Calculations on YRh4Ga3 (R-3m) with r²SCAN yield a calculated band gap of 0.00 eV. Calculations on the (20-1) surface of Sc16HfCo24Ir7 (C2/m) with r²SCAN yield a surface energy of 1.90 J/m². Calculations on LaRhO3 (Pnma) with r2SCAN+rVV10 yield a volume of 12.4 Å³ per atom. When it is measured, the volume is 12.43 Å³/atom (294 K, diffraction). Calculations on tetragonal TiTaSe (P4/nmm, No. 129) with vdW-DF-cx yield an energy of formation of -0.48 eV per atom. With r²SCAN, we obtain for orthorhombic CrNiB (Cmcm, No. 63) (ISPIN = 1) a density of 7.48 g/cm³, a cohesive energy of 4.98 eV/atom and a states at Fermi level of 0.766 per eV per atom. Calculations on interstitial F in MgMo2O7 (P21/c) with r²SCAN yield a binding energy of one added F atom of 0.61 eV, a volume that one added F atom takes up of 4.2 Å³ and a change of the cell's net moment with one F atom added of 1 μB. Calculations on the (321) surface of SrMn7O12 (Im-3) with r²SCAN yield a surface energy of 1.35 J/m². Calculations on orthorhombic Cu<sub>2</sub>CdSiTe<sub>4</sub> (Pmn2<sub>1</sub>, No. 31) with r2SCAN+rVV10 yield a volume of 27.6 Å³ per atom. With r²SCAN, we obtain for L21 Fe<sub>2</sub>TiGa a density of 7.19 g/cm³, an energy above competing phases of 106 meV/atom, a cohesive energy of 4.39 eV/atom and a states at Fermi level of 1.40 per eV per atom. With GW (G0W0@r2SCAN), we obtain for tetragonal LuGa<sub>7</sub>(BF<sub>4</sub>)<sub>8</sub> (I-42m, No. 121) (start: r²SCAN) a calculated band gap of 3.04 eV. Calculations on cubic SrGeO<sub>3</sub> (Pm-3m, No. 221) with HSE06 (on a learned potential's structures, which DFT didn't relax again where its forces were small, with any size correction from that potential's own relaxations, and in HSE06's lattice) (remark: here with no correction for the supercell's size) yield a migration barrier for interstitial Cu along the easiest path, by HSE06 of 1.035 eV. With r²SCAN, we obtain for rhombohedral CuNi<sub>7</sub>S<sub>16</sub> (R-3, No. 148) a density of 4.44 g/cm³, an energy above competing phases of 4 meV/atom, a cohesive energy of 3.88 eV/atom and a states at Fermi level of 0.11 per eV per atom. Calculations on orthorhombic HoRuGe (Pnma, No. 62) with r²SCAN yield a volume of 18.3 Å³ per atom. With r2SCAN+rVV10, we obtain for Sc8CoNi2 (C2/m) a bulk modulus of 75 GPa. With r²SCAN, we obtain for monoclinic Ag<sub>8</sub>Sn<sub>3</sub> (P2<sub>1</sub>/m, No. 11) a volume of 19.1 Å³ per atom. With HSE06, we obtain for tetragonal BaPdF<sub>4</sub> (I4/mcm, No. 140) a net moment of 0.00 μB per atom. With r²SCAN, we obtain for a V<sub>O</sub><sup>0</sup> center in rhombohedral Sr<sub>6</sub>YAl(BO<sub>3</sub>)<sub>6</sub> (R-3, No. 148) (O-rich growth conditions) a defect formation energy of 6.61 eV. Calculations on K2Pb2O3 (I213) with HSE06 yield a calculated band gap of 2.34 eV. Calculations on rhombohedral YHf<sub>3</sub>N<sub>4</sub> (R-3m, No. 166) with r²SCAN yield a volume of 12.2 Å³ per atom. With r2SCAN+rVV10, we obtain for rhombohedral Li<sub>6</sub>AuSn (R-3m, No. 166) a bulk modulus of 33 GPa. With the study of a defect (r2SCAN, against HSE06's band edges), we obtain for a F<sub>i</sub> center in orthorhombic perovskite YGaO<sub>3</sub> a defect's formation energy in mid-gap, under the growth that favours it of 3.70 eV and an interstitial's formation energy in mid-gap, from its element of 0.20 eV. Calculations on a V<sub>Se</sub><sup>0</sup> center in monoclinic In<sub>5</sub>As<sub>3</sub>Se<sub>3</sub> (Cm, No. 8) (Se-rich growth conditions) with r2SCANh yield a defect formation energy of 2.55 eV. Calculations on the (011) surface of AgV2O6 (P-1) with r²SCAN yield a work function of 7.48 eV. Calculations on monoclinic Bi<sub>2</sub>In<sub>3</sub>O<sub>8</sub> (Pm, No. 6) with r²SCAN yield a shear modulus of 37 GPa and a Young's modulus of 99 GPa. With r²SCAN, we obtain for monoclinic LiNb<sub>5</sub>O<sub>8</sub> (P2<sub>1</sub>/c, No. 14) an energy of formation of -2.47 eV per atom. With r2SCAN+rVV10, we obtain for rhombohedral Ti<sub>3</sub>N<sub>2</sub> (R-3c, No. 167) an energy of formation of -1.68 eV per atom. Calculations on tetragonal YCu<sub>4</sub>Si<sub>2</sub> (P4<sub>2</sub>/mnm, No. 136) with r²SCAN yield an energy of formation of -0.40 eV per atom. With r2SCAN+rVV10, we obtain for Li2Sn2Se3 (C2/m) a bulk modulus of 26 GPa. With r²SCAN, we obtain for BiAl31N32 (P-43m) a bulk modulus of 203 GPa. Calculations on the (112) surface of VFe2B4 (Immm) with r²SCAN (remark: on (112), O next to V, H to B, Fe and V) yield a barrier to splitting adsorbed H2O in r2SCAN of 1.00 eV, a barrier to splitting gaseous H2O in r2SCAN of 0.30 eV and a transition-state energy for splitting H2O in r2SCAN of 0.305 eV. With r²SCAN, we obtain for monoclinic Y<sub>15</sub>MoO<sub>18</sub>(O<sub>2</sub>)<sub>7</sub> (Cm, No. 8) an energy of formation of -3.13 eV per atom. With r2SCAN+rVV10, we obtain for the (100) surface of AsTeSe4 (C2/m) a surface energy of 0.19 J/m².